r2SCAN run on monoclinic ordered Ga0.6Al0.4As (Cm), Zn_Ga defect (site 1 of 3), 1 in every 9 substituted finished: lattice constant a = 6.946 Å, lattice constant b = 4.012 Å, lattice constant c = 16.50 Å, mean distance from the doped site to its 4 nearest neighbours = 2.443 Å, change in volume per atom = -0.222 %
PBE+D3(BJ) run on tetragonal ZnSe (P4/nmm) finished: shear modulus (Hill average) = 20.04 GPa, Young's modulus (Hill average) = 48.79 GPa, elastic constant C11 = 87.64 GPa, elastic constant C12 = 16.66 GPa, elastic constant C13 = 19.47 GPa, elastic constant C33 = 23.57 GPa [experiment: ZnSe (F-43m): shear modulus 29 GPa (polycrystal, 298 K), Young's modulus 70 GPa]
HSEsol run on MgGeO3 ilmenite, (0001) surface plane, slab thickness = 18.3 Å finished: computed band gap = 5.53 eV [experiment: bulk MgGeO3 (Pbca): optical gap 5.68 eV (polycrystal, 295 K, diffuse reflectance)]
PBEsol run on rhombohedral ScSbSTe2 (R3m), 2D form, layer count 3 (remark: doubtful) finished: work function = 3.30 eV
LDA run on monoclinic Al8Te3Se3S2 (Pm) finished: electron effective mass = 0.56 m_e
GLLB-SC run on trigonal CdMgSTe (P3m1), (11-20) surface plane, slab thickness = 4.3 Å finished: computed smallest direct gap = 4.866 eV
PBE run on hexagonal MnB2 (P6/mmm), V_Mn× defect, 24-atom supercell (remark: not the ground state) finished: density of states within about 0.4 eV of the Fermi level = 0.346 states/eV per atom, spin polarisation near the Fermi level = 2.61 %, net spin moment of the cell = 11.91 μB, largest spin moment on one atom = 2.114 μB
HSE06@PBE run on α-CdP2 finished: computed smallest direct gap = 2.386 eV [experiment: CdP2 (P43212): band gap 2.02 eV (single crystal, 293 K)]
PBEsol run on orthorhombic Ta2O5 (Pbam), Zr_Ta defect, 1 in every 8 substituted finished: lattice constant a = 5.891 Å, lattice constant b = 12.02 Å, lattice constant c = 3.658 Å, mean distance from the doped site to its 5 nearest neighbours = 2.027 Å, change in volume per atom = 6.234 %
PET-OMat-S (machine-learned potential) run on antifluorite Na2Se, (110) surface plane, slab thickness = 4.8 Å finished: surface energy = 0.29 J/m2
PET-OMAD-S+D3(BJ) (machine-learned potential) run on rhombohedral GaS (R-3m) finished: formation energy = -0.73 eV/atom [experiment: GaS (P63/mmc): formation enthalpy -209.3 kJ/mol (298 K)]
vdW-DF run on monoclinic Ga6As5Bi (Cm), Si_Ga defect (site 2 of 6), 1 in every 18 substituted (remark: doubtful: it includes the strain energy of another functional's geometry) finished: substitution energy = 1.01 eV
PBE run on triclinic Li4C2S5O (P1) (remark: doubtful: it includes the strain energy of another functional's geometry) finished: formation energy = -0.74 eV/atom
r2SCAN run on NbSi2, (0001) film, about 9 Å thick finished: computed band gap = 0.00 eV
PBE run on monoclinic ZrTa6C7 (C2/m), P_C defect (site 4 of 4), 1 in every 21 substituted finished: substitution energy = 1.42 eV
PBE+D3(BJ) run on Al3GaSe4, sheet finished: computed band gap = 2.01 eV
MACE-MPA-0 (machine-learned potential) run on orthorhombic ordered Sn0.5Si0.5O2 (Pmmm) finished: formation energy = -2.07 eV/atom
PBEsol run on monoclinic ordered W0.5Mo0.5Si2 (C2/m), (100) surface plane, slab thickness = 11.7 Å finished: mean distance to the nearest neighbour = 2.552 Å, distance between the film's outermost nuclei = 10.25 Å, shortest distance between two atoms = 2.515 Å
r2SCAN run on tetragonal CoCuAl2 (P4/mmm), Cd_Al defect, 1 in every 16 substituted (remark: doubtful: the cells may be in different spin or electronic states, so their differences needn't come from the stated change) finished: density of states within about 0.4 eV of the Fermi level = 0.305 states/eV per atom, spin polarisation near the Fermi level = 1.47 %, net spin moment of the cell = 4.678 μB, largest spin moment on one atom = 0.758 μB
PBE run on tetragonal GdRuPdSi2 (I-4m2), Pd_Si× defect, 25-atom supercell finished: density of states within about 0.4 eV of the Fermi level = 0.557 states/eV per atom, spin polarisation near the Fermi level = -11.22 %, net spin moment of the cell = 35.21 μB, largest spin moment on one atom = 6.969 μB
PBE run on Co2FeSi (Fm-3m) (remark: doubtful) finished: density of states within about 0.4 eV of the Fermi level = 0.658 states/eV per atom, spin polarisation near the Fermi level = -42.18 %
PBE run on CrSb, film, in (10-10) orientation,, approximately 10 Å thick, with P on the outermost Sb sites finished: mean distance to the nearest neighbour = 2.616 Å, height between the outermost atoms = 8.136 Å, distance from a replaced site to the nearest atom of the rest of the film = 2.491 Å
PBEsol run on Au, film, in (110) orientation,, approximately 9 Å thick, with Ni on the outermost Au sites finished: mean distance to the nearest neighbour = 2.521 Å
PBEsol+D3(BJ) run on Janus SnSSe, 2D form, layer count 4 finished: computed band gap = 0.26 eV [experiment: SnSSe (alloy, P-3m1): band gap 1.59 eV (nanostructure, diffuse reflectance)]
PBE run on orthorhombic Pd3PAs (Pmm2) finished: volume = 18.8 Å³/atom
PBEsol run on tetragonal HfTa2NbC4 (I4/mmm), Nb_Ta× defect, 32 atoms per supercell, pure elements as reference finished: formation energy = 0.08 eV
PBEsol run on tetragonal CsFe2SiAs (I4mm), (100) surface plane, slab thickness = 5.5 Å finished: work function = 2.71 eV
PBE run on CrB-type NiB (remark: doubtful: it includes the strain energy of another functional's geometry) finished: formation energy = -0.24 eV/atom [experiment: formation enthalpy -46 kJ/mol (quoted from thermochemical reference data)]
PBE run on tetragonal Co2HfSi2 (I4/mmm), (100) surface plane, slab thickness = 3.7 Å finished: work function = 4.68 eV
WC run on monoclinic HfGeZrTiO8 (C2), V_O× defect (next to 1 Ti), 24 atoms per supercell, pure elements as reference (remark: doubtful: it includes the strain energy of another functional's geometry) finished: formation energy = 6.03 eV
LDA run on orthorhombic Cu2GeSe3, (010) surface plane, slab thickness = 11.9 Å finished: work function = 5.10 eV
r2SCAN run on tetragonal ZnF2, F_i× defect, 24-atom supercell finished: largest shift of a host atom = 0.914 Å